{"compound": "MgAl2Se2S2", "space_group": "C2", "method": "TM", "directionally averaged hole effective mass (harmonic mean) [mₑ]": 1.203, "energy of mixing ΔE_mix (reference states: MgAl2Se4 and MgAl2S4, both in space group I-42m) [meV/atom]": 2.449}
{"compound": "SrThBr6", "space_group": "Pmma", "method": "r2SCAN+D3(BJ)", "CBM effective mass [mₑ]": 5.57}
{"compound": "monoclinic Sc2AlNbO7", "space_group": "Cm, #8", "system": "(010) surface plane, 13.3 Å thick film", "method": "HSE06 hybrid DFT", "computed smallest valence-to-conduction band gap at the same k-point [eV]": 5.440}
{"compound": "cubic CaAgZn4", "space_group": "F-43m, #216", "system": "substitutional Sc impurity at the Ca site (Sc(Ca)), on 1 of 4 sublattice sites", "method": "r2SCAN+SOC", "electronic DOS in a window of about ±0.4 eV centered on the Fermi energy [states/eV per atom]": 0.396}
{"compound": "tetragonal WZnAl2", "space_group": "I-4m2, #119", "system": "(100) surface plane, 9.2 Å thick film", "method": "SCAN+rVV10", "E_vac − EF [eV]": 4.44}
{"compound": "rhombohedral YRhF6", "space_group": "R-3, #148", "system": "substitutional Pt impurity at the Rh site (Pt(Rh)), on 1 of 4 sublattice sites", "method": "r2SCAN meta-GGA", "M_tot per cell [Bohr magnetons]": 1, "maximum spin magnetic moment on a single atom [Bohr magnetons]": 0.623}
{"compound": "tetragonal Fe3PtNi4", "space_group": "I4/mmm, #139", "system": "neutral Ni vacancy (V(Ni)), 32-atom supercell, referenced to the pure elements", "method": "r2SCAN meta-GGA", "energy of formation [eV]": 1.76}
{"compound": "monoclinic HgGeSe", "space_group": "P21/m, #11", "system": "(010) surface plane, 9.9 Å thick film", "method": "HISS+SOC", "IP [eV]": 4.54}
{"compound": "orthorhombic NiPt7Cu", "space_group": "Imm2, #44", "method": "SOGGA", "remark": "doubtful: it includes the strain energy of another functional's geometry", "energy of mixing ΔE_mix (reference states: Ni8Cu and Pt8Cu, both in space group I4/mmm) [meV/atom]": -3.962}
{"compound": "Cu2SnSSe2", "space_group": "Cmc21", "method": "HISS", "CBM effective mass [mₑ]": 0.11}
{"compound": "tetragonal Pt2CuIn", "space_group": "I4/mmm, #139", "system": "(100) surface plane, 6.0 Å thick film", "method": "DFT (PBEsol)", "specific surface energy [J m-2]": 1.71}
{"compound": "trigonal Ti2AgAl3", "space_group": "P3m1, #156", "system": "neutral antisite Al on the Ag sublattice (Al(Ag)), 24-atom supercell, referenced to the pure elements", "method": "HSE06 hybrid DFT", "remark": "doubtful: it includes the strain energy of another functional's geometry", "energy of formation [eV]": 0.28}
{"compound": "orthorhombic LaLu3Cr4C2Si4", "space_group": "Amm2, #38", "method": "r2SCAN meta-GGA", "mean atomic volume [Å^3/atom]": 16.1}
{"compound": "C15 NpIr2", "system": "substitutional Hf impurity at the Np site (Hf(Np)), on 1 of 8 sublattice sites", "method": "BEEF-vdW", "electronic DOS in a window of about ±0.4 eV centered on the Fermi energy [states/eV per atom]": 1.849, "spin polarization near the Fermi level [%]": 61.13, "M_tot per cell [Bohr magnetons]": 24.03, "maximum spin magnetic moment on a single atom [Bohr magnetons]": 3.586}
{"compound": "monoclinic Ba2Sr6Ca", "space_group": "C2/m, #12", "system": "(100) surface plane, 18.7 Å thick film", "method": "r2SCAN+SOC", "remark": "doubtful: it includes the strain energy of another functional's geometry", "specific surface energy [J m-2]": 0.43}
{"compound": "cubic PdIn2", "space_group": "Fm-3m, #225", "system": "(111) surface plane, 18.3 Å thick film", "method": "r2SCAN meta-GGA", "remark": "doubtful", "electronic DOS in a window of about ±0.2 eV centered on the Fermi energy [states/eV per atom]": 0.396}
{"compound": "tetragonal Cs2ZnSnTe4", "space_group": "I-42m, #121", "method": "HSE06 hybrid DFT", "G_Hill [GPa]": 8.23, "E_Hill [GPa]": 20.86, "C11 [GPa]": 24.79, "C12 [GPa]": 8.80, "C13 [GPa]": 5.19, "C33 [GPa]": 50.51}
{"compound": "Mo2RuTe4", "space_group": "P-1", "method": "DFT (PBEsol)", "G_Hill [GPa]": 24.79, "E_Hill [GPa]": 62.78, "ν (Hill average)": 0.266, "longitudinal acoustic velocity (polycrystalline average) [km/s]": 3.157, "transverse sound velocity vt of the polycrystalline aggregate [km/s]": 1.783, "elastic Debye temperature θD [K]": 203.5}
{"compound": "TiFeIrGa", "space_group": "F-43m", "method": "HSE12s", "computed smallest valence-to-conduction band gap at the same k-point [eV]": 1.970}
{"compound": "rhombohedral Sr3Ca5", "space_group": "R-3m, #166", "method": "optB88-vdW", "remark": "doubtful: it includes the strain energy of another functional's geometry", "heat of formation [eV per atom]": 0.02}
{"compound": "rhombohedral Sc3Rh4Cu", "space_group": "R-3m, #166", "method": "HSE12", "electronic DOS in a window of about ±0.2 eV centered on the Fermi energy [states/eV per atom]": 0.279}
{"compound": "monoclinic Rb2In2As2O", "space_group": "C2/m, #12", "method": "DFT (PBEsol)", "incompressibility [GPa]": 28}
{"compound": "trigonal SrTa2O6", "space_group": "P-31m, #162", "method": "B1WC", "mean atomic volume [Å^3/atom]": 14.2, "experimental value": "SrTa2O6 (Pnma): volume = 13.12 Å³/atom (diffraction)"}
{"compound": "monoclinic Al2B5N7", "space_group": "C2, #5", "method": "r2SCAN+rVV10", "heat of formation [eV per atom]": -1.21}